Calculations on B2 MgAg (Pm-3m) (at 12 GPa) with PBE+D3(BJ) yield a volume of 15.5 Å³/atom. Measurements on MgAg (Pm-3m) at ambient pressure find a volume of 18.00 Å³/atom (diffraction).
Calculations on SnPb4S2Te3 (C2/m) (-0.5% biaxial strain parallel to (001)) with DFT-LDA yield a volume of 29.2 Å³/atom.
Calculations on V3Ti2HfN6 (C2/m) with GFN1-xTB (tight binding) (remark: doubtful: it relaxed to a cell whose proportions differ from the given one's by over 8%) yield a volume of 8.5 Å³/atom.
Calculations on Ga5In2P7 (R3m) with PET-OMAD-S+D3(BJ) (machine-learned potential) yield a volume of 21.0 Å³/atom.
With r2SCAN meta-GGA, we obtain for alpha-ZrSi (Pnma) a volume of 17.7 Å³/atom. Measurements on it find a volume of 17.41 Å³/atom (diffraction).
Calculations on GeSi5N8 (I-4) (+3% biaxial strain parallel to (001)) with GFN1-xTB (tight binding) yield a volume of 11.0 Å³/atom.
With revTPSS, we obtain for lead zirconate (PbZrO3) (P4mm) a volume of 14.7 Å³/atom. When PbZrO3 (Pbam) is measured, the volume is 14.25 Å³/atom (300 K, diffraction).
With SevenNet-0 (machine-learned potential), we obtain for marcasite-type RuAs2 (Pnnm) a volume of 17.3 Å³/atom. Experimentally, it has a volume of 16.61 Å³/atom (diffraction).
With PET-OMAD-S+D3(BJ) (machine-learned potential), we obtain for wurtzite CdS (P63mc) a volume of 24.0 Å³/atom. Experimentally, it has a volume of 25.12 Å³/atom (diffraction).
With DFT (PBEsol), we obtain for Ni3CoHf6Si6 (Cm) (-1.5% biaxial strain parallel to (001)) a volume of 14.5 Å³/atom.
Calculations on TiGeSi (C2/c) (uniaxial [100] strain of +0.5%) with PET-OMAD-S (machine-learned potential) yield a volume of 14.7 Å³/atom.
Calculations on BiRbK2I6 (Fm-3m) with DFT-LDA yield a volume of 48.9 Å³/atom.
Calculations on NbAg7 (Im-3m) with r2SCAN meta-GGA yield a volume of 17.6 Å³/atom.
Calculations on Pb2CdPdLi4 (R3m) with PET-OMAD-S (machine-learned potential) yield a volume of 18.2 Å³/atom.
With DFT (PBE), we obtain for CsCl-type LiPd (Pm-3m) a volume of 13.5 Å³/atom. When it is measured, the volume is 13.19 Å³/atom (diffraction).
Calculations on AlIn6As4Sb3 (Imm2) (+1% biaxial strain parallel to (001)) with SevenNet-l3i5+D3(BJ) (machine-learned potential) yield a volume of 30.6 Å³/atom.
Calculations on Nb2Se3Te (P3m1) with PBE+D3(BJ) yield a volume of 21.7 Å³/atom.
Calculations on HgPbSSe (R3m) with rev-vdW-DF2 yield a volume of 32.2 Å³/atom.
With DFT (PBEsol), we obtain for SnHgEr (F-43m) a volume of 26.7 Å³/atom.
Calculations on ZrMoTeO8 (P3m1) with PBE+D3(BJ) yield a volume of 16.8 Å³/atom.
With PET-OMat-S (machine-learned potential), we obtain for NiAs-type CuSn (uniaxial [0001] strain of -3%) a volume of 19.2 Å³/atom. When unstrained CuSn (P63/mmc) is measured, the volume is 19.33 Å³/atom (diffraction).
With vdW-DF-cx, we obtain for MoCrN2 (Pmm2) (-1% biaxial strain parallel to (001)) a volume of 8.9 Å³/atom.
Calculations on beta-silicon nitride (uniaxial [1-100] strain of +1.2%) with DFT (PBE) yield a volume of 10.7 Å³/atom. As measured, unstrained Si3N4 (P63/m) has a volume of 10.40 Å³/atom (295 K, diffraction).
With DFT (PBEsol), we obtain for SiGe3 (P-4m2) a volume of 22.0 Å³/atom.
Calculations on Hf3C2 (P63/mmc) with DFT (PBEsol) yield a volume of 14.9 Å³/atom.
Calculations on Pt2GeSi (Pmn21) (under an applied pressure of 20 GPa) with MACE-MPA-0 (machine-learned potential) yield a volume of 14.6 Å³/atom.
With PET-MAD-S 1.6 (machine-learned potential), we obtain for ZrTiSi4 (C2/m) (-1.6% biaxial strain in the (100) plane) a volume of 15.2 Å³/atom.
With PET-OMAD-S (machine-learned potential), we obtain for aluminum arsenide (AlAs) a volume of 22.9 Å³/atom. Experimentally, it has a volume of 22.67 Å³/atom (diffraction).
Calculations on AlSc4YN6 (P4mm) (-1% biaxial strain parallel to (001)) with DFT (PBEsol) yield a volume of 11.3 Å³/atom.
With DFT (PBE), we obtain for CaRh2O4 (Fd-3m) a volume of 12.8 Å³/atom. Measurements on CaRh2O4 (Pnma) find a volume of 10.48 Å³/atom (diffraction).
With DFT-LDA, we obtain for lead bromide (PbBr2) (Cmce) (+0.5% biaxial strain parallel to (001)) a volume of 33.2 Å³/atom. As measured, unstrained PbBr2 (Pnma) has a volume of 30.32 Å³/atom (diffraction).
Calculations on NbTaWC3 (P3m1) with DFT (PBE) yield a volume of 11.0 Å³/atom.